Crystal; Symmetry; Case; experimental value; Method; Formation enthalpy [eV atom⁻¹]
tetragonal MgFeO₂; I4₁/a, No. 88; -; -; r2SCAN+U; -2.23
monoclinic K₂CoFeTe₃; Cm, No. 8; -; -; r2SCAN meta-GGA; -0.58
triclinic Cs₂Os₂O₉; P1, No. 1; nonmagnetic calculation; -; r2SCAN meta-GGA; -1.34
chalcopyrite magnesium silicon nitride; -; -; -; DFT (PBE); -1.12
tetragonal MnCo₂; I4/mmm, No. 139; -; -; r2SCAN meta-GGA; -0.14
marcasite-type osmium diantimonide; -; -; formation enthalpy = -22.2 kJ/mol, or -0.0767 eV/atom (powder, high-temperature direct synthesis calorimetry); DFT (PBE); 0.01
FeCrBr4; P21212; -; -; r2SCAN+U+rVV10; -0.86
rhombohedral silica; R32, No. 155; -; SiO2 (alpha, P3121): formation enthalpy = -910.94 kJ/mol, or -3.1471 eV/atom (298 K); r2SCAN meta-GGA; -2.96
tetragonal ThNi₂; I4₁/amd, No. 141; -; -; r2SCAN meta-GGA; -0.38
hexagonal cadmium selenide; P6₃/mmc, No. 194; -; CdSe (P63mc): formation enthalpy = -0.741 eV/atom (298 K, experimental value quoted from handbooks); r2SCAN+rVV10; -0.63
CsRbO; Pmmn; -; -; r2SCAN+rVV10; -1.12
rhombohedral LiTiP₂Se₆; R3, No. 146; -; -; r2SCAN+rVV10; -0.68
NaMn2SbSe; I4mm; -; -; r2SCAN meta-GGA; -0.64
hexagonal Be₂ZrN₂; P6₃/mmc, No. 194; -; -; r2SCAN meta-GGA; -1.25
monoclinic Sr₂CuO₂(OH)₂; C2/m, No. 12; -; -; r2SCAN meta-GGA; -1.88
tetragonal KU₂O₆; P4/nmm, No. 129; -; -; r2SCAN+U; -3.17
Lu3Ir7B2; R-3m; no spin; -; DFT (PBE); -0.71
trigonal lithium hexafluorosilicate; P-31m, No. 162; -; Li2SiF6 (P321): formation enthalpy = -2880 kJ/mol (298.15 K); r2SCAN meta-GGA; -3.35
triclinic TaI₃Br; P-1, No. 2; -; -; r2SCAN+rVV10; -0.66
hexagonal LuMoB₄; P-62m, No. 189; -; -; DFT (PBE); -0.40
monoclinic SbAs₃TeS₅; P2₁, No. 4; -; -; r2SCAN+D4; -0.16
PaScOs2; Fm-3m; -; -; r2SCAN meta-GGA; -0.37
LaCoGe; P4/nmm; no spin; -; r2SCAN meta-GGA; -0.54
half-Heusler LiMgBi; F-43m; -; -; r2SCAN meta-GGA; -0.36
Li9SbAs2; I4/mmm; -; -; HSE06 hybrid DFT; -0.75
trigonal CsTl₂F₃; P-3m1, No. 164; -; -; r2SCAN meta-GGA; -2.16
FeCrTiS4; Imma; -; -; r2SCAN meta-GGA; -1.10
monoclinic Fe₇O₉; C2/m, No. 12; -; -; r2SCAN+U; -1.55
RbLu2ScO5; R3m; -; -; r2SCAN+rVV10; -3.44
Cu2B2S3; P31m; -; -; DFT (PBE); -0.18
K2TcI6; Fm-3m; -; -; r2SCAN+rVV10; -0.88
As2O3; P2/c; -; As2O3 (phase not stated): formation enthalpy = -157 kcal/mol (298 K); r2SCAN+D4; -1.02